Calculated properties

compound & symmetry & case & functional & remark & magnetic moment per atom [μB/atom] & measured \\
\hline
orthorhombic FeGaZn & Pmmm, #47 & - & rMS-RPBEl & - & 0.49 & - \\
orthorhombic FeSnPb & Ima2, #46 & with the lattice vectors of RuSnPb & r²SCAN & - & 0.75 & - \\
L12 Mn3Ge & Pm-3m & -0.8% biaxial strain in the (111) plane & GAM & - & 2.70 & unstrained Mn3Ge (D0_22, I4/mmm): saturation moment per atom 0.23 μB (298 K, composition Mn3.4Ge) \\
hexagonal NiCo6Ge & P-6m2, #187 & +1.5% (0001) biaxial strain, out-of-plane dimension fixed & vdW-DF2 & - & 1.18 & - \\
trigonal Ti3VS3Se5 & P3m1, #156 & uniaxially strained by +1.5% along [1-100] & rev-vdW-DF2 & - & 0.06 & - \\
Zr2Ti3Cr & R-3m & - & LDA & - & 0.20 & - \\
rhombohedral PdNiF6 & R-3, #148 & uudd state & r²SCAN0 & - & 0.00 & PdNiF6 (LiSbF6 type, R-3): saturation moment per atom 0.177 μB (4.2 K, magnetization vs 1/H) \\
monoclinic Tl2RuCl2Br4 & C2/m, #12 & -1.5% (010) biaxial strain & SOGGA & - & 0.22 & - \\
Sc5Mn4Pd & P4/mmm & - & BEEF-vdW & - & 1.08 & - \\
tetragonal MgMnSe2 & P-4m2, #115 & at 6 gigapascals & r²SCAN & - & 1.25 & - \\
tetragonal FeTi2Ga2 & P4/mbm, #127 & - & MS-PBEl & - & 0.21 & - \\
rhombohedral Fe3Co2Sn3 & R3m, #160 & at 3 gigapascals & r²SCAN & - & 0.92 & - \\
tetragonal CoNi2Zn & P4/mmm, #123 & - & WC & - & 0.63 & - \\
hexagonal Ru7Co3 & P-6m2, #187 & - & SOGGA & doubtful & 0.36 & - \\
trigonal TiVSTe3 & P3m1, #156 & with the lattice vectors of TiTaSTe3 & rVV10 & - & 0.21 & - \\
Tl2MnSnTe4 & I-42m & - & PBEsol+SOC & - & 0.00 & - \\
MnCo3 & P63/mmc & +1% biaxial strain in the (0001) plane & r²SCAN & - & 2.25 & unstrained Co0.75Mn0.25 (alloy, Fm-3m): saturation moment per atom 0.5 μB (magnetisation) \\
Fe6Ga2N & P4/mmm & +1.6% biaxial strain in the (001) plane & GGA-PBEsol & - & 1.02 & - \\
rhombohedral ReF6 & R-3, #148 & - & LDA & - & 0.14 & - \\
hexagonal MnNiSn & P63/mmc, #194 & with the lattice vectors of MnNiGe & LDA & - & 0.75 & - \\
trigonal MoReS3Se & P3m1, #156 & at 6 gigapascals & r²SCAN & - & 0.11 & - \\
trigonal FeCoPd2 & P3m1, #156 & - & GGA-PBEsol & - & 1.28 & - \\
tetragonal U2RhMg8 & P4/mmm, #123 & - & TM & - & 0.59 & - \\
orthorhombic ScFeCo & Imma, #74 & - & vdW-DF-C09 & - & 0.90 & - \\